First-principles data

With r²SCAN, we obtain for NbFe3Co4 intermetallic in No. 229 a maximum local magnetic moment of 3.10 μ_B, a Js of 1.79 T, a magnitude of the spin polarization at the Fermi level of 8 % and an energetic preference for ferromagnetism over the lowest-lying alternative ordering of 134 meV per magnetic atom.
With r2SCANh, we obtain for the magnesium zinc sulfide MgZn3S4 in No. 156 a magnetic moment per atom of 0.00 Bohr magnetons per atom.
Calculations on the potassium thallium gold selenide KTlAu2Se4 in No. 83 with r2SCAN+rVV10 yield a heat of formation of -0.46 eV atom⁻¹.
Calculations on the lutetium iron oxide LuFe2O4 in No. 166 with r²SCAN yield a maximum local magnetic moment of 3.55 μ_B, a Js of 0.00 T and a magnitude of the spin polarization at the Fermi level of 0.0 %. As measured, it has a net moment of 0.414 μB/atom (a saturated moment, from the magnetisation).
With r2SCAN+rVV10, we obtain for the chromium niobium sulfide CrNb2S4 in No. 9 (remark: the magnetic order is undecided) a maximum local magnetic moment of 3.24 μ_B, a Js of 0.00 T, a magnitude of the spin polarization at the Fermi level of 0.0 % and an energetic preference for ferromagnetism over the lowest-lying alternative ordering of 0.0 meV per magnetic atom.
Calculations on ScHfN2 in R-3m with r²SCAN yield a magnetic moment per atom of 0.00 Bohr magnetons per atom.
With r²SCAN, we obtain for Lu2Ti2O5Se2 in I4/mmm a calculated density of 6.67 g cm⁻³, an energy above the convex hull of competing phases of 6 meV atom⁻¹ and a cohesive energy (E_coh) of 6.42 eV atom⁻¹.
Calculations on Li2CO3 in No. 152 with DD-r2SCANH yield a computed band gap Eg of 10.59 eV. In experiments on Li2CO3 (C2/c), the optical gap is 7.5 eV (roughly, between 7.1 and 7.6 eV by the onset's assumed shape, at 295 K, by reflection electron energy loss spectroscopy).
With PBE+U, we obtain for the iron chloride FeCl3 in No. 148 a calculated density of 2.37 g cm⁻³. Measurements on FeCl3 (hexagonal, R-3) find a density of 2.9 g/cm³ (298 K).
With PBE, we obtain for LiSc2Al3 in R-3m a magnetic moment per atom of 0.00 Bohr magnetons per atom.
Calculations on TlCrCl3 in C2221 with r2SCAN+U yield a magnetic moment per atom of 0.00 Bohr magnetons per atom.
Calculations on the strontium copper antimonide SrCu2Sb2 in No. 129 with r²SCAN yield a magnetic moment per atom of 0.00 Bohr magnetons per atom.
Calculations on Th3SbO6 in No. 160 with HSE06 yield a computed minimum direct energy gap of 2.69 eV.
Calculations on MnCN2 in Pnma with r2SCAN+rVV10 yield a heat of formation of -0.31 eV atom⁻¹.
With PBEsol+DMFT at 600 K, paramagnetic, we obtain for CrCO3 in No. 12 (double counting: following, kelvin: 600) a PM-phase electronic gap within DMFT of 2.9 eV, a largest long-lived local moment along one axis in paramagnetic DMFT of 3.9 μ_B and a largest DMFT instantaneous local moment m_inst along the spin quantisation axis of 3.98 μ_B.
With r2SCAN+rVV10, we obtain for AgAuS in Cmcm a cell volume per atom of 20.2 Å^3/atom.
Calculations on the strontium manganese oxide SrMnO2 in No. 63 (double counting: following, kelvin: 600) with PBEsol+DMFT at 600 K, paramagnetic yield a PM-phase electronic gap within DMFT of 1.0 eV, a largest long-lived local moment along one axis in paramagnetic DMFT of 4.7 μ_B and a largest DMFT instantaneous local moment m_inst along the spin quantisation axis of 4.74 μ_B.
With r²SCAN, we obtain for the sodium iron sulfide Na5FeS4 in No. 11 a calculated density of 2.25 g cm⁻³, an energy above the convex hull of competing phases of 22 meV atom⁻¹ and a cohesive energy (E_coh) of 3.33 eV atom⁻¹.
Calculations on the lead copper osmium oxide Pb4Cu3OsO12 in No. 146 with r²SCAN yield a cell volume per atom of 12.6 Å^3/atom.
Calculations on the lead vanadium tungsten oxide PbVWO6 in No. 99 with r²SCAN yield a maximum local magnetic moment of 0.59 μ_B, a Js of 0.00 T, a magnitude of the spin polarization at the Fermi level of 0.0 % and an energetic preference for ferromagnetism over the lowest-lying alternative ordering of -6 meV per magnetic atom.
Calculations on the cesium sodium indium hydride Cs2NaInH6 in No. 225 with r2SCANh yield a cell volume per atom of 17.3 Å^3/atom.
With vdW-DF3-opt2, we obtain for the silver gold sulfide AgAu3S2 in No. 166 a computed band gap Eg of 1.58 eV.
With HSE06, we obtain for Li3NbO4 in P-43m a cell volume per atom of 11.3 Å^3/atom. Experimentally, Li3NbO4 (C2/m) has a volume of 9.39 Å³/atom (20 K, diffraction).
Calculations on ThMn2GaGe in I4mm with r²SCAN yield a calculated density of 8.45 g cm⁻³, an energy above the convex hull of competing phases of -3 meV atom⁻¹, a cohesive energy (E_coh) of 4.35 eV atom⁻¹ and a Fermi-level density of states of 0.49 per eV per atom.